DFT results

AlCuGeSiN₄ (Pc) was studied in HSE06, where its theoretical VBM–CBM gap equals 3.1 eV. SbBO₆Te (P31c) was studied in an optimally tuned hybrid with spin-orbit coupling, where its theoretical VBM–CBM gap equals 5.2 eV. Within r2SCAN, Ta₂P (P6₃/mmc) is found to have a theoretical VBM–CBM gap of 0.0 eV. Within HSE06, AlCoO₃ (R3̄) is found to have a theoretical VBM–CBM gap of 4.5 eV. Ta₂Cu₃O₈ (P1̄) was studied in r2SCAN, where its theoretical VBM–CBM gap equals 1.1 eV. Within r2SCAN, ScCdCuTl₂Te₄ (P3m1) is found to have a theoretical VBM–CBM gap of 0.3 eV. NaGeVO₅ (P2₁/c) was studied in HSE06, where its theoretical VBM–CBM gap equals 3.6 eV. CaDy16HfSe7S20 (Cm) was studied in r2SCAN (remark: 4f levels left out), where its theoretical VBM–CBM gap equals 0.5 eV. BiMgCdAlTe2 (P63mc) was studied in HSE06, where its theoretical VBM–CBM gap equals 1.0 eV. Cu₂Sr₄O₇ (P4/mbm) was studied in r²SCAN+U, where its theoretical VBM–CBM gap equals 1.3 eV. Within HSEsol, Ti₃ScY₂Ba₃N₉ (C2/c) is found to have a theoretical VBM–CBM gap of 2.3 eV. Within HSE06, tetradymite-type Bi₂TeSe₂ is found to have a theoretical VBM–CBM gap of 1.2 eV. Measurements on Bi2TeSe2 (alloy, R-3m) find a band gap of 0.25 eV (ARPES at 10-80 K).